{"formula": "Al₆Mn₂YLa", "sg": "Fm3̄m", "xc": "DFT-PBEsol", "volume [Å³/atom]": 18.9}
{"formula": "CdMgRb₂F₆", "sg": "Fm3̄m", "xc": "TPSSh", "volume [Å³/atom]": 15.5}
{"formula": "Lu₃C₂", "sg": "P3̄m1", "xc": "DFT-HSE06", "volume [Å³/atom]": 19.6}
{"formula": "Ga₂CoTa", "sg": "Cmcm", "xc": "DFT-r2SCAN", "volume [Å³/atom]": 14.0}
{"formula": "IrAg2CuAl4", "sg": "P3m1", "case": "+1% biaxial strain in the (0001) plane", "xc": "DFT-r2SCAN", "volume [Å³/atom]": 15.9}
{"formula": "Zr₆CN₅", "sg": "C2/m", "case": "ε_[010] = -1%, uniaxial", "xc": "DFT-r2SCAN", "volume [Å³/atom]": 12.2}
{"formula": "tetragonal IrTi", "case": "ε_[110] = +1.6%, uniaxial", "measured": "unstrained IrTi (P4/mmm): volume 15.21 Å³/atom (diffraction)", "xc": "DFT-PBEsol", "volume [Å³/atom]": 14.7}
{"formula": "epsilon-Fe", "case": "ε_[11̄00] = +1%, uniaxial", "measured": "unstrained Fe (Im-3m): volume 11.73 Å³/atom (diffraction)", "xc": "r2SCAN+rVV10", "volume [Å³/atom]": 9.8}